{"formula": "lanthanum iron oxide", "sg": "R3̄c, rhombohedral", "case": "initialized in the R3c phase", "xc": "DFT-PBE", "DOS near EF (about ±0.2 eV) [states/eV per atom]": 0.475, "spin polarization P close to the Fermi level [%]": -60.42, "highest spin magnetic moment among all atomic sites [μ_B]": 2.956, "measured": "LaFeO3 (orthorhombic perovskite, Pnma): ordered moment = 3.9 μB (for Fe)"}
{"formula": "Ta2Mo3Co3", "sg": "Amm2", "case": "at 6 GPa", "xc": "optB88-vdW", "DOS near EF (about ±0.2 eV) [states/eV per atom]": 1.223}
{"formula": "TaVN₂", "sg": "P4/mmm, tetragonal", "xc": "WC", "DOS near EF (about ±0.2 eV) [states/eV per atom]": 0.725, "average electron speed at the Fermi level [10⁵ m/s]": 4.918}
{"formula": "ZnRuP₂", "sg": "R3m, rhombohedral", "xc": "vdW-DF", "DOS near EF (about ±0.2 eV) [states/eV per atom]": 0.766, "average electron speed at the Fermi level [10⁵ m/s]": 3.484}
{"formula": "Pb₂NbSnO₆", "sg": "I4/m, tetragonal", "case": "constrained to the Ba₂NbSnO₆ lattice", "xc": "TPSS", "DOS near EF (about ±0.2 eV) [states/eV per atom]": 0.164}
{"formula": "elemental manganese", "sg": "I4/mmm, tetragonal", "case": "at 6 gigapascals", "xc": "DFT-PBEsol", "DOS near EF (about ±0.2 eV) [states/eV per atom]": 1.410, "average electron speed at the Fermi level [10⁵ m/s]": 4.226}
{"formula": "AlInMnNi", "sg": "P4/mmm", "case": "+2% biaxial strain in the (001) plane", "xc": "WC", "DOS near EF (about ±0.2 eV) [states/eV per atom]": 0.585, "spin polarization P close to the Fermi level [%]": -1.26, "highest spin magnetic moment among all atomic sites [μ_B]": 2.857}
{"formula": "rock-salt ScN", "sg": "Fm-3m", "case": "+2.25% shear strain between [110] and [001]", "xc": "DFT-PBEsol", "DOS near EF (about ±0.2 eV) [states/eV per atom]": 0.031, "elastic strain energy [meV per atom]": 2.998, "stress in shear [GPa]": 3.815}